Simulation summary

Experiment gives MoO3 (Pnma) a highest zone-centre phonon of 996 cm⁻¹ (298 K, b_u Mo-O1 stretch, infrared spectroscopy). We ran MS2 on orthorhombic MoO3 (remark: without LO-TO splitting) and found that its top zone-centre optical mode is 1047 cm⁻¹.
As measured, Ti6K2O13 (C2/m) has a band gap of 3.5 eV (powder). When jeppeite (Ti6K2O13) is calculated with MS2, the theoretical E_gap is 3.25 eV.
Experiment gives Sn2ZnNa2S6 (Fdd2) a = 12.951, b = 23.58, c = 7.285 Å (293 K, diffraction, on the paper's own axes). When orthorhombic Sn2ZnNa2S6 (Fdd2) is calculated with AM05, the unit-cell parameter a is 13.040 Å, the cell parameter along the b axis is 23.724 Å and the unit-cell parameter c is 7.384 Å.
Experiment gives FeGdO3 (Pnma) a saturation moment per atom of 0.0098 μB (orthoferrite, in a saturating field, weak ferromagnetic moment of canted antiferromagnet). We ran optB86b-vdW on orthorhombic FeGdO3 (Pnma) (remark: in its own antiferromagnetic order) and found that its magnetic moment is 0.00 μB/atom.